PBEsol+D3(BJ) run on Cd4HgS5 (space group No. 156), uniaxial [0001] strain of +1.6% finished: calculated band gap = 0.68 eV
HSE06@PBE run on K2SiO3 (space group Cmc21) finished: calculated band gap = 5.58 eV
r2SCAN0 run on Cu2GaO4Sc (space group No. 164) finished: calculated band gap = 3.55 eV
r2SCAN run on MoS4Ti, sheet finished: calculated band gap = 0.00 eV
r2SCAN+rVV10 run on LaYTa2O8 (space group P2), +4.5% shear strain between [010] and [100] finished: calculated band gap = 4.42 eV
PBE run on RuTi2 (space group No. 225), constrained to the CoTi2 lattice finished: calculated band gap = 0.00 eV
HSE06@PBE run on Mg3O4Zn (space group No. 65), uniaxial [100] strain of +1.5% finished: calculated band gap = 4.91 eV
PBEsol run on CoO (space group No. 36) finished: calculated band gap = 0.00 eV
r2SCAN run on θ-TaN (space group P-6m2), +2.4% uniaxial strain along [0001] finished: calculated band gap = 0.00 eV; vs experimental value: unstrained TaN (ε, hexagonal B35): band gap 0 eV (a metal, no gap)
revPBE run on NTiW (space group No. 156) finished: calculated band gap = 0.00 eV
HSE06@PBE run on rhombohedral KNbO3 (space group R3m) finished: calculated band gap = 4.27 eV
HSE06@PBE run on AuCs (space group No. 221) finished: calculated band gap = 1.02 eV; vs experimental value: optical gap 2.6 eV (optical absorption)
r2SCANh run on HfS5Se3Sn3 (space group No. 6), constrained to the TiSn3S5Se3 lattice (remark: doubtful: the step to a band edge, which was taken from another method's bands, may not hold here) finished: calculated band gap = 0.41 eV
mBJ run on HfO4Zr (space group No. 166), constrained to the ZrTiO4 lattice finished: calculated band gap = 4.98 eV
LDA run on C6GeSi7 (space group No. 44) finished: calculated band gap = 0.00 eV
PBE+D3(BJ) run on Ga4Al2P3Sb3 (space group P-4m2), P-4m2 order with 44% unlike pairs finished: calculated band gap = 0.29 eV
GW (G0W0 from PBE) run on Al3N4Y (space group No. 65), (001)-plane biaxial strain: +3%, cell clamped out of plane finished: calculated band gap = 2.73 eV
HSE06 run on PbTi2SnO6 (space group P4/mmm), at 12 GPa finished: calculated band gap = 2.13 eV
PBE run on Au (space group No. 225), +1.5% isotropic strain within the (001) plane finished: calculated band gap = 0.00 eV; vs experimental value: unstrained Au (Fm-3m): band gap 0 eV (a metal, no gap)
LDA+SOC run on SSeZr (space group No. 186) finished: calculated band gap = 0.00 eV; vs experimental value: SSeZr (P-3m1): band gap 1.46 eV (single crystal, n-type, approximate)
LDA run on Hf3Te8Ti, sheet finished: calculated band gap = 0.00 eV
PBEsol run on KO3Ta (space group No. 221), +1.6% isotropic strain within the (001) plane finished: calculated band gap = 1.99 eV; vs experimental value: unstrained KO3Ta (perovskite, Pm-3m): band gap 3.5 eV (approximate)
PBEsol run on MoReTe4, sheet, uniaxial ε = +2.4% along the shortest lattice translation finished: calculated band gap = 0.00 eV
LDA run on Ag2MnS4Sn (space group No. 121), +2% isotropic strain within the (001) plane finished: calculated band gap = 0.00 eV; vs experimental value: unstrained Ag2MnS4Sn (monoclinic): band gap 2.0 eV
PBEsol run on IrSi4Ti3 (space group No. 6) finished: calculated band gap = 0.00 eV
PBEsol run on Ge3Ni4Si (space group No. 6), -2.25% isotropic strain within the (010) plane finished: calculated band gap = 0.00 eV
HSE06@PBE run on Bi2SSb2Te5 (space group No. 6) finished: calculated band gap = 0.54 eV
r2SCAN run on LaYNb2O8 (space group C2) finished: calculated band gap = 4.04 eV
PBEsol run on MoP (space group No. 187), at p = 3 GPa finished: calculated band gap = 0.00 eV; vs experimental value: MoP (P-6m2) at ambient pressure: band gap 0 eV (a metal, no gap)
WC run on wurtzite SZn, hexagonal wurtzite as starting point finished: calculated band gap = 2.32 eV; vs experimental value: band gap 3.87 eV
PBEsol run on B2GaN2P (space group No. 156), at p = 4 GPa finished: calculated band gap = 0.55 eV
WC run on Ca2O6SnTi (space group No. 87), constrained to the Pb2TiSnO6 lattice finished: calculated band gap = 2.67 eV